1. orthorhombic GaMgO4Sc (Imma, #74): evGW0@r²SCAN computed VBM–CBM gap 5.8 eV
2. ZrWSn2Se4S4 (P-1): HSE06 E_f -0.6 eV per atom
3. tetragonal AsB3N2 (I-4m2, #119), +2.25% axial strain along [110] at fixed cross-section: r2SCAN mean nearest-neighbor separation 1.720 Å, shortest center-to-vertex distance in the N coordination polyhedron 1.670 Å, longest N–X distance (X = first-shell neighbor) 1.675 Å
4. monoclinic PtS6Te2 (C2/m, #12): rVV10 mean atomic volume 24 Å³/atom
5. monoclinic CoNb2Pd3 (C2, #5): PBEsol+SOC computed VBM–CBM gap 0.0 eV
6. hexagonal Cl2ILi (P63/mmc, #194): r2SCAN mean atomic volume 27 Å³/atom
7. monoclinic CsI2 (C2/m, #12), sheared by +2.25% between the [010] and [100] axes: GLLB-SC computed VBM–CBM gap 2.8 eV
8. cubic GaN, (110)-plane biaxial strain: +3%: r2SCAN minimum optical phonon frequency ω_min at the Γ point (imaginary modes negative) 490.9 cm-1, average κL at room temperature 143.6 W m⁻¹ K⁻¹, orientation-averaged phonon thermal conductivity at room temperature for isotopically pure material 189.6 W m⁻¹ K⁻¹ [experimental value: unstrained GaN (wurtzite, P63mc): thermal conductivity 2 W/(cm K)]
9. ZrAl2Ga (I4/mmm): r2SCAN volumetric mass density 5.112 g cm⁻³, mean nearest-neighbor separation 2.765 Å, a 3.911 Å, c-axis length 9.128 Å, average Al-site bond length (12 nearest neighbors) 2.925 Å
10. cubic HfNiRhSn (F-43m, #216): HSE06 minimum optical phonon frequency ω_min at the Γ point (imaginary modes negative) 60.62 cm-1
11. monoclinic AuCu2La3Pt6 (C2/m, #12): HSE06 (remark: doubtful: the cell and its end members may not have kept one structure) mixing enthalpy with respect to P4/mmm LaPt2Au and P4/mmm LaPt2Cu 2.609 meV/atom
12. rhombohedral F6ZnZr (R-3, #148), +1.6% axial strain along [0001] at fixed cross-section: PBEsol static relative permittivity 7
13. cubic AgCaSb (F-43m, #216): vdW-DF-cx (remark: doubtful: the gap is so narrow that the bands may be inverted) hole effective mass (harmonic mean over directions) 0.051 m0 [experimental value: AgCaSb (Pnma): hole mass 0.5 m_e (polycrystal, 323 K, Seebeck and Hall data)]
14. tetragonal Au2Cu2SbSn (I4mm, #107), (001)-plane biaxial strain: +2%: r2SCAN minimum optical phonon frequency ω_min at the Γ point (imaginary modes negative) -33.09 cm-1
15. La4O (Pm-3m): r²SCAN+rVV10 E_f -1.3 eV per atom
16. tetragonal Pt2Si (I4/mmm, #139): TPSS electronic DOS in a window of about ±0.4 eV centered on the Fermi energy 0.274 states/eV per atom
17. orthorhombic Hg3S2Te2Zn (Pmm2, #25): LDA minimum optical phonon frequency ω_min at the Γ point (imaginary modes negative) 11.58 cm-1
18. triclinic AlGaGe2Nb3Ta5 (P1, #1): PBEsol compression modulus 199 GPa
19. tetragonal Be4CdTe5 (I-4m2, #119), uniaxial strain ∥ [001]: -1.6%: PET-OMat-S (machine-learned potential) minimum optical phonon frequency ω_min at the Γ point (imaginary modes negative) 42.08 cm-1
20. orthorhombic CdMg3Te4 (Pmm2, #25): r2SCAN volumetric mass density 4.230 g cm⁻³, mean nearest-neighbor separation 2.803 Å, a 4.592 Å, b lattice parameter 9.174 Å, c-axis length 6.483 Å, average Mg-site bond length (4 nearest neighbors) 2.799 Å
21. triclinic As2CdP2Zn (P1, #1): HSE06 highest zone-center phonon frequency of the computed cell 388.0 cm-1, mixing enthalpy with respect to I212121 CdAsP and I212121 ZnAsP -1.639 meV/atom
22. Cu2CdSnS2Te2 (Fmm2): r2SCAN (remark: doubtful: the gap is so narrow that the bands may be crossed or inverted) computed VBM–CBM gap 0.0 eV
23. AlAsO4 (I-4): r2SCAN mean atomic volume 16 Å³/atom [experimental value: AlAsO4 (P3121): volume 13.68 Å³/atom (diffraction)]
24. chalcopyrite CuGaTe2, uniaxial strain ∥ [100]: +1%: PBEsol (remark: without LO-TO splitting) highest phonon wavenumber at q = 0 (without LO–TO splitting) 204 cm-1
25. MgLaCuP2 (P3m1), on the lattice of MgYCuP2: r2SCAN mean nearest-neighbor separation 2.510 Å, average La-site bond length (12 nearest neighbors) 3.173 Å
26. Na2SnAs2 (P-3m1): PBEsol mean atomic volume 24 Å³/atom
27. rhombohedral Ag3AuCa2 (R-3m, #166): HSE06 computed VBM–CBM gap 0.0 eV
28. monoclinic AlCsTe2 (C2/c, #15): HSE06 mean atomic volume 43 Å³/atom
29. tetragonal CuHfRh2 (P4/mmm, #123): HSE06 E_f -0.8 eV per atom
30. monoclinic SbTe5 (P2/m, #10), ε_biax = +3% in the (001) plane, all other strains zero: PBEsol (remark: without LO-TO splitting) highest phonon wavenumber at q = 0 (without LO–TO splitting) 137 cm-1
31. CsBe4P3 (P4/mmm), at 16 GPa: HSE06 volumetric strain -17.60 %
32. Rb2Cd2H4ClF (I4/mmm): PET-MAD-S 1.6 (machine-learned potential) minimum optical phonon frequency ω_min at the Γ point (imaginary modes negative) -899.0 cm-1